tetragonal BaSrTi2O6 (BST50) (P4/mmm), keeping the BaSrZr2O6 lattice by DFT-PBE -> calculated minimum vertical band gap 1.695 eV [lab value: BaSrTi2O6 (alloy, Pm-3m): smallest direct gap 3.96 eV (film, optical transmittance)]
monoclinic HfSi5W3 (Cm) by DFT-PBEsol -> volume per atom 15 Å^3/atom
CdAl2SnO6 (P-6m2) by DFT (LDA) -> volume per atom 12 Å^3/atom
LiAg2H6 (P321), -3% biaxial strain in the (10-10) plane by DFT (LDA) -> density of states N(E) averaged over approximately E_F ± 0.2 eV 0.112 states/eV per atom, E_strained − E_unstrained 4.795 meV atom⁻¹, mean in-plane stress σ_∥ (positive = tensile) -3.142 GPa